Calculations on Ni2ScGe3 (space group Fmmm) with BEEF-vdW yield an average DOS within approximately ±0.4 eV of the Fermi level of 0.513 states/eV per atom. With PBEsol, we obtain for a neutral iridium-site vacancy (site 2 of 3) in RhIr3 (space group C2/m) (cell size N_atoms = 32) an average DOS within approximately ±0.4 eV of the Fermi level of 1.043 states/eV per atom. Calculations on perovskite YTiO3 (space group Pnma) with PBEsol yield an average DOS within approximately ±0.4 eV of the Fermi level of 0.392 states/eV per atom, a spin polarization near the Fermi level of 63.14 % and a largest local magnetic moment (spin contribution) of 0.659 Bohr magnetons. In experiments on it, the ordered moment is 0.753 μB (for Ti, 2 K, neutron powder diffraction). With HSEsol, we obtain for oxygen-site chlorine in Ti2Sr2AsSbOF2 (space group I4mm) (site fraction 1/4) an average DOS within approximately ±0.4 eV of the Fermi level of 0.209 states/eV per atom.